Calculated properties

r²SCAN+rVV10 run on ZnSnO2 [P4mm, no. 99] finished: volume = 16.6 Å3/atom
r2SCAN run on La2NiO4 [Fmmm, no. 69], +4.5% shear deformation between [001] and [110] finished: calculated VBM–CBM gap = 1.16 eV; vs measured: unstrained La2NiO4 (phase not stated): band gap 4.0 eV
PBEsol run on zirconium mononitride (ZrN) [Fm-3m, no. 225], at the lattice parameters of TiN finished: compression modulus = 673 GPa; vs measured: unstrained ZrN (cubic rocksalt, Fm-3m): bulk modulus 249 GPa
PBEsol run on Ti3VO8 [Cm, no. 8], -2% biaxial strain parallel to (001) finished: net magnetization = 0.08 μ_B/atom
LDA run on Ga5AlP5As [Cm] finished: ΔHf = -0.27 eV/atom
LDA run on NbZr5N6 [C2/m] finished: volume = 11.4 Å3/atom
rev-vdW-DF2 run on ferrous sulfide (FeS) [P4/nmm, no. 129] (remark: doubtful) finished: c = 4.973 Å; vs measured: c = 5.043 Å (tetragonal PbO-type, single crystal, X-ray diffraction)
r2SCAN run on face-centered cubic cobalt finished: net magnetization = 1.82 μ_B/atom; vs measured: saturation moment per atom 1.74 μB (fcc, saturation magnetization)
LAK run on LaNiGa2 [Cmmm, no. 65], pressure: 12 GPa finished: volume = 18.5 Å3/atom
LDA run on Al6NP2As3 [P3m1, no. 156] finished: volume = 19.3 Å3/atom
LDA run on CoN [F-43m], -1.2% uniaxial strain along [111] finished: volume = 9.1 Å3/atom
PBE+D3(BJ) run on AlBN2 [P-6m2] (remark: doubtful) finished: c = 6.767 Å